* LiCrGe2O6 [C2/c]: r²SCAN+U volume 11.2 Å3/atom; vs experiment: LiCrGe2O6 (P21/c): volume = 10.79 Å³/atom (295 K, diffraction)
* Ba3Au8 [C2/m]: DFT-r2SCAN volume 26.7 Å3/atom
* SrThV2O8 [I-4m2]: DFT-HSE06 volume 14.8 Å3/atom
* La(CN2)Cl [P21/m]: r²SCANh volume 16.0 Å3/atom; vs experiment: volume = 15.92 Å³/atom (diffraction)
* KAgZrTe3 [P21/m]: DFT-r2SCAN volume 31.6 Å3/atom
* HgCd4Te5 [I-4]: r²SCAN+rVV10 volume 34.6 Å3/atom
* SrMg2O3 [Cmc21]: r²SCAN0 volume 14.1 Å3/atom
* Sr3CaTi4O12 [Im-3m]: DFT-HSE06 volume 11.7 Å3/atom